Computed values

tetragonal FeGe₂ (iron digermanide) (I4/mcm), at 9 GPa by HSE06 => calculated energy band gap 0.00 eV [lab value: FeGe2 (I4/mcm) at ambient pressure: band gap = 0 eV (metallic, no gap)]
monoclinic BrCdSb (P2₁/m) by optB88-vdW => calculated energy band gap 0.91 eV